MgO3Zn2 in P3m1, neutral vacancy on the O sublattice (V_O) (site 2 of 6), supercell size: 36 atoms
functional: optB86b-vdW
calculated widest gap near the Fermi level: 1.558 eV
calculated gap between filled and empty levels: 1.558 eV
experiment: MgO3Zn2 (alloy, P63mc): band gap 3.99 eV (film, optical transmission)

BiSbTe3, 2D sheet
functional: RPBE
calculated widest gap near the Fermi level: 0.877 eV
calculated gap between filled and empty levels: 0.877 eV

Cd2HgSe4Zn in P3m1, neutral vacancy on the Zn sublattice (V_Zn), supercell size: 32 atoms
functional: SCAN
calculated widest gap near the Fermi level: 0.537 eV
calculated gap between filled and empty levels: 0.000 eV

O4SiSn in C2221, Ga replacing Sn (Ga_Sn), 1/4 substitution
functional: AM05
calculated widest gap near the Fermi level: 3.106 eV
calculated gap between filled and empty levels: 0.000 eV

AlAs2Ga3P2 in Pm, with +1.6% equibiaxial strain parallel to (001) in the ordered crystal's frame
functional: LDA
calculated widest gap near the Fermi level: 0.703 eV
calculated gap between filled and empty levels: 0.703 eV

β-NaS
functional: HSE06
calculated widest gap near the Fermi level: 2.347 eV
calculated gap between filled and empty levels: 2.347 eV

Cd2HgS2Se in P3m1, neutral Cd-on-Hg antisite, 24-atom cell
functional: HSE06+D3(BJ)
calculated widest gap near the Fermi level: 1.216 eV
calculated gap between filled and empty levels: 1.216 eV

BeCl2 in C2/c, S replacing Cl (S_Cl), 1/20 substitution
functional: HSE06@PBE
calculated widest gap near the Fermi level: 4.620 eV
calculated gap between filled and empty levels: 2.604 eV
net spin moment of the cell: 1 μB
largest spin moment on one atom: 0.450 μB

GeN4Si2 in Pm, Ce replacing Si (Ce_Si) (site 3 of 4), 1/8 substitution
functional: HSE06+D3(BJ)
calculated widest gap near the Fermi level: 3.059 eV
calculated gap between filled and empty levels: 3.059 eV

HfO8TiZr2 in I-42m
functional: HSE06
calculated widest gap near the Fermi level: 5.006 eV
calculated gap between filled and empty levels: 5.006 eV

GaO4TlZn in R3m
functional: HSE06@PBE
calculated widest gap near the Fermi level: 1.784 eV
calculated gap between filled and empty levels: 1.784 eV

Ge2STe in Cm, neutral Te antisite on the S site (Te_S) (site 1 of 2), supercell size: 32 atoms
functional: HSE06@PBE
calculated widest gap near the Fermi level: 0.565 eV
calculated gap between filled and empty levels: 0.565 eV

Mg2MnSe3 in C2/m, Sb replacing Se (Sb_Se) (site 2 of 2), 1/18 substitution
functional: PBEsol
calculated widest gap near the Fermi level: 0.673 eV
calculated gap between filled and empty levels: 0.000 eV

Mg2ZnO3 in P-3m1
functional: WC
calculated widest gap near the Fermi level: 3.147 eV
calculated gap between filled and empty levels: 3.147 eV

AlGaN2 in P3m1
functional: HSEsol
calculated widest gap near the Fermi level: 4.041 eV
calculated gap between filled and empty levels: 4.041 eV

Au2S in Pn-3m, Cd replacing Au (Cd_Au), 1/16 substitution
functional: PBE+D3
remark: doubtful: the cells may differ in a second way, such as a distortion that only some of them made, so their differences needn't come from the stated change
calculated widest gap near the Fermi level: 0.819 eV

Cu2O in P42/nnm, Zn replacing Cu (Zn_Cu), biaxial ε_∥ = -1.5% on (001), doping level 1/16
functional: PBEsol
calculated widest gap near the Fermi level: 0.248 eV
calculated gap between filled and empty levels: 0.000 eV
experiment: undoped Cu2O (phase not stated): band gap 2.17 eV (cubic)

Ge3Sb2Se3Te3 in Cm, neutral vacancy on the Te sublattice (V_Te) (next to 2 Ge and 3 Sb), supercell size: 33 atoms
functional: r2SCAN
calculated widest gap near the Fermi level: 0.325 eV
calculated gap between filled and empty levels: 0.000 eV

Li2NbO6Ta in R3, neutral vacancy on the O sublattice (V_O) (site 2 of 2), supercell size: 40 atoms
functional: r2SCAN
calculated widest gap near the Fermi level: 3.264 eV
calculated gap between filled and empty levels: 0.688 eV

HfS4Sn in Imma, Ga replacing Sn (Ga_Sn), 1/4 substitution
functional: revPBE
calculated widest gap near the Fermi level: 0.396 eV
calculated gap between filled and empty levels: 0.000 eV

LiO6SbSn2 in R3, neutral Li antisite on the Sn site (Li_Sn) (site 1 of 2), supercell size: 30 atoms
functional: HSE06
calculated widest gap near the Fermi level: 0.549 eV
calculated gap between filled and empty levels: 0.000 eV

MgO4Zn3 in P3m1
functional: HSE03
calculated widest gap near the Fermi level: 2.557 eV
calculated gap between filled and empty levels: 2.557 eV
experiment: Mg0.25Zn0.75O (alloy, wurtzite, P63mc): band gap 3.8 eV (film, 300 K, optical absorption)

HfO8SiZr2 in I-4, neutral vacancy on the O sublattice (V_O) (4-fold site), supercell size: 24 atoms
functional: rSCAN
calculated widest gap near the Fermi level: 2.389 eV
calculated gap between filled and empty levels: 2.389 eV

Si
functional: GFN1-xTB (tight binding)
calculated widest gap near the Fermi level: 0.574 eV
calculated gap between filled and empty levels: 0.574 eV
experiment: band gap 1.11 eV (300 K)

MgB2TiO6 in R-3, Cu substituting for Mg, 25% Cu
functional: RPBE
calculated widest gap near the Fermi level: 1.576 eV
calculated gap between filled and empty levels: 0.000 eV

Ga6P3AsSb2 in Pm
functional: PBE0
calculated widest gap near the Fermi level: 1.412 eV
calculated gap between filled and empty levels: 1.412 eV

spinel Ga2O4Zn in Fd-3m, neutral Ga antisite on the Zn site (Ga_Zn), supercell size: 28 atoms
functional: SCAN
calculated widest gap near the Fermi level: 2.718 eV
calculated gap between filled and empty levels: 0.000 eV

LuO8Ta2Y in C2, neutral Lu self-interstitial (Lu_i), supercell size: 24 atoms
functional: r2SCAN
calculated widest gap near the Fermi level: 2.998 eV
calculated gap between filled and empty levels: 0.000 eV

Na3BiSe4 in I-43m
functional: SCAN
calculated widest gap near the Fermi level: 1.834 eV
calculated gap between filled and empty levels: 0.333 eV

SnSi5C6 in P3m1, neutral Si vacancy (site 1 of 5), 36-atom cell
functional: PBE+D3(BJ)
remark: doubtful: the moment doesn't fit the electron count, so bands are partly filled on this k-mesh
calculated widest gap near the Fermi level: 0.417 eV
calculated gap between filled and empty levels: 0.000 eV

Al2GaP2As in Imm2
functional: SCAN
calculated widest gap near the Fermi level: 1.732 eV
calculated gap between filled and empty levels: 1.732 eV

w-BN in P63mc, neutral Li interstitial, under +1.5% of biaxial strain in the (0001) plane, 36-atom cell
functional: GFN1-xTB (tight binding)
calculated widest gap near the Fermi level: 6.815 eV
calculated gap between filled and empty levels: 0.000 eV
experiment: undoped BN (hexagonal, P63/mmc): band gap 5.96 eV (indirect)